## hexagonal diamond elemental silicon, shear strain of +0.75% between the [11-20] and [0001] directions
LDA results
calculated bandgap energy: 0.31 eV
expt.: unstrained Si (4H, P63/mmc): optical gap = 1.2 eV (single crystal)

## ZnKCl3 (space group Pm-3m, no. 221)
HSE06 results
calculated bandgap energy: 3.03 eV

## In5AgAuPd5 (space group Cm, no. 8)
WC results
calculated bandgap energy: 0.00 eV

## SnAl5Sr4 (space group Amm2, no. 38), in the unit cell of Sr4Al5Ga
HSE06 results
calculated bandgap energy: 0.00 eV

## C6H2B2Cl2O4 (space group P-1, no. 2), under 1 GPa
TASK results
calculated bandgap energy: 4.08 eV

## NiAs-type magnesium telluride (space group P63/mmc, no. 194)
MN12-L results
calculated bandgap energy: 1.80 eV
expt.: MgTe (phase not stated): band gap = 3.5 eV (approximate)

## Ga2Zn2YNa (space group P-3m1, no. 164)
optB88-vdW results
calculated bandgap energy: 0.00 eV

## NbTi2S3Te3 (space group P3m1, no. 156)
HSE06+D3(BJ) results
calculated bandgap energy: 0.00 eV

## PtTi3S8 (space group R-3m, no. 166), under 4.5 GPa
HSE06+D3(BJ) results
calculated bandgap energy: 0.50 eV

## Sn8Au2NiCo (space group Fmmm, no. 69)
N12 results
calculated bandgap energy: 0.00 eV

## Nb2KRbO6 (space group Amm2, no. 38)
SCAN0 results
calculated bandgap energy: 4.83 eV

## Nb2Ta2Ti2C3 (space group C2/m, no. 12), uniaxial strain ∥ [100]: +1.5%, transverse dimensions constant
r2SCAN results
calculated bandgap energy: 0.00 eV

## NiCdRbCsF6 (space group F-43m, no. 216), ferromagnetic (001) sheets with alternating magnetization
AM05 results
calculated bandgap energy: 1.04 eV

## H8N2ClF (space group F-43m, no. 216), under 2.5 GPa
WC results
calculated bandgap energy: 5.78 eV

## tetragonal yttrium dicarbide (space group I4/mmm, no. 139), uniaxial strain ∥ [110]: +2%, transverse dimensions constant
HSE06 results
calculated bandgap energy: 0.00 eV
expt.: unstrained YC2 (I4/mmm): band gap = 0 eV (a metal, no gap)

## UNi5 (space group F-43m), +3% biaxial strain in the (111) plane
PBEsol results
calculated bandgap energy: 0.00 eV